[PET-OMat-S (machine-learned potential)] ScGa₂AlN₄ [P3m1], neutral Al on the Ga site (site 1 of 2), pure-element reservoirs, 32-atom supercell: E_f = -1.8 eV
[PET-OMat-S (machine-learned potential)] rock salt TaC(001) surface [Fm3̄m], film 17.9 angstroms in thickness: E_surf = 1.2 J m-2 [lab value: TaC (phase not stated): mean surface energy 1.29 J/m² (1373 K)]
[LDA (VWN)] HfNbSe₄ [P2/m], two-dimensional crystal, layer count 1: calculated band gap = 0.0 eV
[PET-OMAD-S+D3(BJ) (machine-learned potential)] Mg₂Sn₃O₈(100) surface [C2/m], film 4.9 angstroms in thickness: E_surf = 0.9 J m-2
[HSE06@PBE] HfZrS4 [I-4m2], (100) surface, 10.1 Å film: calculated band gap = 2.0 eV
[GGA-PBEsol] rh-In₂O₃(0001) surface, film 9.7 angstroms in thickness: electron affinity (EA) = 5.1 eV [lab value: In2O3 (Ia-3): electron affinity 4.3 eV]
[GGA-PBEsol] ZnCd₄S₄Te [I4̄m2]: electron band mass = 0.09 mₑ
[GGA-PBE] Co(110) surface [Fm3̄m], film 7.5 angstroms in thickness: E_vac − E_F = 4.4 eV [lab value: Co (fcc, Fm-3m): work function 5 eV]
[RPBE] MoC, film, in (101̄0) orientation,, ~8 Å thick, outermost C replaced by P: near-Fermi-level density of states (DOS, window half-width ≈ 0.2 eV) = 0.652 states/eV per atom
[HSE] ordered Ge₀.₇₅Si₀.₂₅ [P3m1], P at the Si position (site 2 of 2), 12.5% P-doped (remark: doubtful): total magnetization of the cell = 0.000 μ_B, max. atomic spin moment m_s = 0.000 μ_B
[optB88-vdW] B1 KH(001) surface, film 22.4 angstroms in thickness: E_surf = 0.3 J m-2
[GGA-PBEsol] ordered Sn₀.₂Ge₀.₈ [Imm2]: lattice parameter a = 4.141 Å, b = 20.68 Å, c-axis lattice parameter = 5.863 Å
[GGA-PBE] GaAlNAs [P3m1], -1% biaxial strain in the (0001) plane, indexed on the ordered cell: near-Fermi-level density of states (DOS, window half-width ≈ 0.4 eV) = 0.147 states/eV per atom
[PBE+D3(BJ)] ZrSnS₄ [P2/m], two-dimensional crystal, 4 monolayers: cleavage energy = 0.4 J m-2
[GGA-PBEsol] HgAl₂Se₄ [C2]: lattice parameter a = 8.115 Å, b = 10.78 Å, c-axis lattice parameter = 5.739 Å, volumetric mass density = 5.338 g/cc, mean distance to the closest neighbouring atom = 2.444 Å, average distance between Al and its 4 nearest neighbours = 2.409 Å [lab value: HgAl2Se4 (spinel, Fd-3m): density 6.06 g/cm³ (metastable high-pressure phase, X-ray density)]
[GGA-PBEsol] Cd₄Hg₂Se₅S [P3m1]: enthalpy of formation = -0.5 eV atom⁻¹
[GGA-PBE] trigonal Te [P3₁21]: atomic volume = 35 Å³/atom [lab value: volume 34.00 Å³/atom (diffraction)]
[GGA-PBEsol] HfZn₂Ge [P4/mmm], neutral vacant Ge site, pure-element reservoirs, 32-atom supercell (remark: doubtful): E_f = 1.1 eV
[PW91] Fe₂Ni, film, in (101̄0) orientation,, ~10 Å slab cut parallel to {211} of the cubic parent structure, with Ru occupying the outermost Fe sites: net magnetization = 1.5 Bohr magnetons per atom
[GGA-PBE] Ba₃Zr₂SnO₉ [Cmmm] (remark: doubtful): directionally averaged hole effective mass (harmonic mean) = 1.175 mₑ
[r²SCAN] chalcopyrite AgGaSe₂(110) surface [I4̄2d], film 6.3 angstroms in thickness: electron affinity (EA) = 4.0 eV
[PET-MAD-S 1.6 (machine-learned potential)] ordered Hf₀.₈Zr₀.₂C [Immm]: Debye temperature Θ_D from the average sound velocity = 547.2 K
[optB88-vdW] Y₂Ge₂Te₅ [P3̄m1], Sn at the Ge position, 1 in every 8 substituted (remark: doubtful: it includes the strain energy of another functional's geometry): substitution energy = -0.3 eV
[GGA-PBE] SrCd₂P₂(0001) surface [P3̄m1], film 7.3 angstroms in thickness: electron affinity (EA) = 3.5 eV
[GGA-PBEsol] Pt₃TeSSe₄, two-dimensional crystal: enthalpy of formation = -0.3 eV atom⁻¹
[GGA-PBE] PdAu₂AgCu₂Sn₂ [Pm]: near-Fermi-level density of states (DOS, window half-width ≈ 0.4 eV) = 0.333 states/eV per atom, energy of mixing ΔE_mix (reference states: Pd₃AgCu₂Sn₂ and Au₃AgCu₂Sn₂, both in space group Pm) = -6.797 meV/atom
[GGA-PBE] Cd₃MgZn₄S₅Se₃ [Cm]: calculated band gap = 1.2 eV
[LDA] alpha-TiCl₃ [R3̄]: near-Fermi-level density of states (DOS, window half-width ≈ 0.4 eV) = 0.657 states/eV per atom, DOS spin polarization near E_F = 83.56 %, max. atomic spin moment m_s = 1.014 μ_B
[PET-MAD-S 1.6+D3(BJ) (machine-learned potential)] Sc₂InN₃(110) surface [I4/mmm], film 6.7 angstroms in thickness: E_surf = 1.5 J m-2
[PBE+D3(BJ)] pyrite-type MgTe₂(111) surface, film 4.1 angstroms in thickness: E_vac − E_F = 4.7 eV
[GGA-PBE] ordered Sb₂Se₀.₅Te₂.₅ [Cm] (remark: without LO-TO splitting): maximum zone-center phonon frequency (no LO-TO splitting) = 170 cm-1
[HSE03] Hf₂ZrSeS₅, neutral Hf on the Zr site in a sheet, cell size N_atoms = 36: IP = 6.6 eV